{"formula": "A-type O3Y2", "sg": "P-3m1, no. 164", "xc": "GW (G₀W₀@PBE)", "theoretical energy gap [eV]": 5.84, "lab value": "O3Y2 (cubic bixbyite, Ia-3): optical gap = 5.71 eV (powder, diffuse reflectance)"}
{"formula": "InYZn", "sg": "Imma, no. 74", "case": "uniaxial ε_[010] = +3%, ε⊥ = 0", "xc": "PBEsol", "theoretical energy gap [eV]": 0.00}
{"formula": "MoNbSe8W2", "sg": "P-6m2, no. 187", "case": "-4.5% equibiaxial strain in (0001), other strain components zero", "xc": "GFN1-xTB (tight binding)", "theoretical energy gap [eV]": 0.00}
{"formula": "Ge", "sg": "Ia-3", "case": "at 8 GPa", "xc": "LDA", "theoretical energy gap [eV]": 0.00}
{"formula": "Si13Sn", "sg": "R3, no. 146", "xc": "rev-vdW-DF2", "theoretical energy gap [eV]": 0.58}
{"formula": "zinc-blende GaN", "sg": "F-43m", "xc": "PBEsol0", "theoretical energy gap [eV]": 3.27, "lab value": "band gap = 3.23 eV (zincblende, 298 K)"}
{"formula": "zinc blende AsIn", "sg": "F-43m, no. 216", "xc": "HSE06", "theoretical energy gap [eV]": 0.45, "lab value": "band gap = 0.35 eV (zincblende, 298 K, direct)"}
{"formula": "AlN2Y", "sg": "P4/mmm, no. 123", "xc": "GW (G₀W₀@PBE)", "theoretical energy gap [eV]": 0.82}